Calculated properties

formula	symmetry	case	theory	calculated E_g^dir [eV]	experiment
NaSr4B3N6	Im-3m	on the lattice of NaBa4B3N6	LAK	2.716	-
ScCuS₂	P-42₁m	-	hybrid DFT (HSE06)	1.804	ScCuS2 (P3m1): smallest direct gap 2.3 eV (optical absorption)
ethanedioic acid	P2₁/c	at 3 gigapascals	PBEsol+D3(BJ)	3.339	-
CdHg2Zn2Se5	I-4m2	-1% biaxial strain in the (001) plane	r2SCAN+SOC	0.350	-